{"formula": "MnB2", "sg": "P6/mmm", "case": "neutral B vacancy, 24-atom cell", "xc": "GGA-PBE", "remark": "not the ground state", "N(E) within ~0.4 eV of EF [states/eV per atom]": 0.400, "spin polarization P close to the Fermi level [%]": -1.97, "total spin moment per cell [Bohr magnetons]": 14.13, "maximum local spin moment [Bohr magnetons]": 1.836}
{"formula": "(110) zinc-blende aluminum arsenide surface", "sg": "F4̄3m", "case": "6.1 Å film", "xc": "SevenNet-0+D3(BJ) (machine-learned potential)", "specific surface energy [J m-2]": 0.85}
{"formula": "(100) orthorhombic InNi₂Sb surface", "sg": "Pmn2₁", "case": "3.8 Å film", "xc": "GGA-PBEsol", "specific surface energy [J m-2]": 1.11}
{"formula": "AlGaIn₁₀Te₁₂", "case": "two-dimensional crystal", "xc": "HSE06@PBE", "remark": "doubtful", "E_vac − E_VBM [eV]": 5.70}
{"formula": "Sn2Ge4Te3Se3", "sg": "Cm", "xc": "GGA-PBEsol", "energy of mixing ΔE_mix (reference states: SnGe₂Te₃ and SnGe₂Se₃, both in space group Cm) [meV per atom]": 11.28}
{"formula": "YAlO3", "case": "(11-20) film, about 8 Å thick (on the ordered crystal's own axes), with S for the outermost O", "xc": "GGA-PBEsol", "E_vac − E_VBM [eV]": 7.40}
{"formula": "(112̄0) hexagonal C₂WZr surface", "sg": "P6̄m2", "case": "6.1 Å film", "xc": "MACE-MPA-0 (machine-learned potential)", "specific surface energy [J m-2]": 2.47}
{"formula": "(100) tetragonal Al₂NiPt surface", "sg": "I4/mmm", "case": "8.3 Å film", "xc": "r²SCAN", "mean nearest-neighbour distance [Å]": 2.486, "slab thickness between the outermost nuclei [Å]": 6.362, "minimum atomic pair distance r_min [Å]": 2.398}
{"formula": "trigonal MnSe₂Zn", "sg": "P3̄m1", "xc": "GGA-PBEsol", "polycrystalline longitudinal sound velocity [km s⁻¹]": 3.931, "transverse wave speed cT in a polycrystalline solid [km s⁻¹]": 1.769, "Debye temperature (elastic) [K]": 223.9}
{"formula": "Al₃InS₃Sc₂Te₆", "case": "two-dimensional crystal", "xc": "GGA-PBEsol", "remark": "doubtful", "vacuum work function [eV]": 5.18}
{"formula": "ZrCl4", "sg": "P2/c", "xc": "PBE0", "theoretical bandgap [eV]": 5.59}
{"formula": "R-phase bismuth ferrite", "xc": "GGA-PBE", "maximum local spin moment [Bohr magnetons]": 3.703, "measured": "ordered moment 3.7 μB (perovskite, for Fe, neutron diffraction)"}
{"formula": "In3PSb2", "sg": "P3m1", "case": "S substituting for Sb (site 1 of 2), 1 in 8", "xc": "r²SCAN", "N(E) within ~0.4 eV of EF [states/eV per atom]": 0.120}
{"formula": "CaBe2As2", "sg": "P-3m1", "case": "(11-20) surface, 7.6 Å film", "xc": "optB86b-vdW", "conduction band minimum below the vacuum level [eV]": 2.91}
{"formula": "quartz (silica)", "sg": "P3₂21", "case": "(0001) slab, 7.4 Å film", "xc": "DFT-LDA", "conduction band minimum below the vacuum level [eV]": 5.26, "measured": "SiO2 (amorphous): electron affinity 0.9 eV (298 K)"}
{"formula": "15R-silicon carbide", "case": "V_C⁰ center (site 1 of 5), 40-atom cell, Si-rich", "xc": "MACE-MPA-0 (machine-learned potential)", "formation energy E_f [eV]": 2.64}
{"formula": "MoS₄W", "case": "two-dimensional crystal", "xc": "GGA-PBE", "conduction band minimum below the vacuum level [eV]": 3.98}
{"formula": "cubic Ag₂CdLi", "sg": "Fm3̄m", "case": "Li_Cd⁰ center, 32-atom cell, from the pure elements", "xc": "GGA-PBE", "remark": "doubtful", "formation energy E_f [eV]": -0.13}
{"formula": "Ti2SiGe", "sg": "Pmmm", "case": "Ga substituting for Si, 1 in 8", "xc": "r²SCAN", "N(E) within ~0.4 eV of EF [states/eV per atom]": 0.569}
{"formula": "trigonal Al₁₂As₁₃Ga₆P₃Si₂", "sg": "P31m", "case": "middle pair", "xc": "DFT-LDA", "cell length a [Å]": 6.815, "lattice constant c [Å]": 19.65, "closest separation of the Si atom pair [Å]": 6.433}
{"formula": "rhombohedral antimony(III) telluride", "sg": "R3̄m", "case": "two-dimensional crystal, 3 layers", "xc": "revPBE+D3(BJ)", "conduction band minimum below the vacuum level [eV]": 4.15}
{"formula": "(112̄0) rhombohedral Al₄GaSb₅ surface", "sg": "R3m", "case": "8.7 Å film", "xc": "GGA-PBEsol", "specific surface energy [J m-2]": 0.60}
{"formula": "(010) orthorhombic GeSi₅ surface", "sg": "Imm2", "case": "17.4 Å film, hydrogen-capped", "xc": "DFT-LDA", "E_vac − E_VBM [eV]": 4.65}
{"formula": "MgTaN2", "case": "(110) film, about 9 Å thick ({100} on the underlying cubic axes), with Ca for the outermost Mg", "xc": "WC", "N(E) within ~0.2 eV of EF [states/eV per atom]": 0.305}
{"formula": "Si3GeSn2", "sg": "I-4m2", "case": "(100) surface, 6.2 Å film, hydrogen-capped", "xc": "GGA-PBEsol", "centre-to-centre vertical distance between the film's highest and lowest atoms other than hydrogen [Å]": 4.174, "smallest separation between two non-hydrogen atoms [Å]": 2.395}
{"formula": "calcium chloride", "case": "slab model of the (111) surface, about 8 Å thick, with F for the outermost Cl", "xc": "PBE+D3", "conduction band minimum below the vacuum level [eV]": 1.58}
{"formula": "trigonal silver indium selenide", "sg": "P3m1", "xc": "GGA-PBEsol", "remark": "without LO-TO splitting", "maximum zone-center phonon frequency (no LO-TO splitting) [1/cm]": 215, "measured": "AgInSe2 (I-42d): highest zone-centre phonon 219 cm⁻¹ (single crystal, polarised far-infrared reflectivity at room temperature)"}
{"formula": "monoclinic Al₃As₂InP₂", "sg": "Pm", "xc": "DFT-LDA", "remark": "doubtful: it includes the strain energy of another functional's geometry", "energy of mixing ΔE_mix (reference states: In₂PAs and Al₂PAs, both in space group Pmn21) [meV per atom]": 7.497}
{"formula": "monoclinic MoS₂Te₂W", "sg": "Cm", "case": "two-dimensional crystal, 3 layers", "xc": "PBE+D3(BJ)", "mean nearest-neighbour distance [Å]": 2.512, "out-of-plane distance between the outermost atoms [Å]": 16.35, "average spacing between adjacent layers [Å]": 6.475}
{"formula": "Ga3AlAs2Bi2", "sg": "P3m1", "case": "neutral Ga-on-Al antisite, 32-atom cell, from the pure elements", "xc": "PET-MAD-S 1.6 (machine-learned potential)", "formation energy E_f [eV]": 0.24}
{"formula": "CuI", "sg": "P4/nmm", "case": "sheet, 2 layers", "xc": "r²SCAN+D3(BJ)", "mean nearest-neighbour distance [Å]": 2.642, "out-of-plane distance between the outermost atoms [Å]": 9.838, "average spacing between adjacent layers [Å]": 6.423}
{"formula": "trigonal MoN₂V", "sg": "P3̄m1", "xc": "GGA-PBEsol", "heat of formation [eV per atom]": -0.98}